First-principles data

Al8 As1 P3 Sb4 (space group No. 160), +3% uniaxial strain along [11-20] by HSE06@PBE -> calculated E_gap 0.8 eV
O6 Si2 Sn1 (space group No. 5), +1% uniaxial strain along [001] by DFT-PBEsol -> calculated minimum direct band gap 3.483 eV
Ti-Cu compound TiCu (space group No. 187) by MACE-MPA-0 (machine-learned potential) -> volume per atom 15 Å³ per atom; vs measured: TiCu (P4/mmm): volume = 14.08 Å³/atom (diffraction)
Cu2 Ge1 Pb1 Se4 (space group No. 82) by PET-OMat-S+D3(BJ) (machine-learned potential) -> volume per atom 25 Å³ per atom
K₂V₄O₉ (potassium vanadium oxide) (space group No. 12) by PBE+U -> formation energy per atom -2.4 eV per atom
dhcp Cu by DFT-r2SCAN -> density of states within about 0.2 eV of the Fermi energy 0.294 states/eV per atom, Fermi-surface average of vF 10.86 10⁵ m/s
NaSnN (sodium tin nitride) (space group No. 186), -1% uniaxial strain along [0001] by HSE06@PBE -> calculated E_gap 1.8 eV
CuGa5Se8 (space group P-42m) by DFT-PBEsol -> a-axis lattice constant 5.445 angstrom, c-axis length 11.06 angstrom, density ρ 5.285 g/cm3, mean nearest-neighbour distance 2.415 angstrom
Fe-Co-Pd compound Fe₉CoPd₂ (space group No. 123), +1.5% biaxial strain in the (001) plane by DFT-PBEsol -> strain component in the direction normal to (001) -2.334 %
MnTe (manganese telluride) (space group No. 194), at 2 GPa by HSEsol -> largest single-site spin moment (m_max) 4.236 μB; vs measured: MnTe (NiAs type, P63/mmc) at ambient pressure: ordered moment = 5 μB (for Mn)
Mg₄SnZnO₆ (magnesium tin zinc oxide) (space group No. 10), at 4 GPa by SevenNet-l3i5 (machine-learned potential) -> volume per atom 11 Å³ per atom
rock-salt HfC (space group Fm-3m) by DFT-PBEsol (remark: without LO-TO splitting) -> top zone-centre optical mode 450 1/cm
Ti-Ta-Co compound Ti₂TaCo₃ (space group No. 123), on the lattice of Ti2TaRu3 by DFT (LDA) -> density of states within about 0.2 eV of the Fermi energy 1.356 states/eV per atom
LaYAl2O6 (space group I-42m), -3.6% uniaxial strain along [100] by PET-MAD-S 1.6 (machine-learned potential) -> volume per atom 10 Å³ per atom
PbGe₃ (lead germanide) (space group No. 156) by SevenNet-l3i5 (machine-learned potential) -> elastic stiffness constant C44 10.60 GPa
KScTi2O6 (space group Amm2) by DFT-PBEsol -> hole eff. mass (directional harmonic avg.) 1.607 mₑ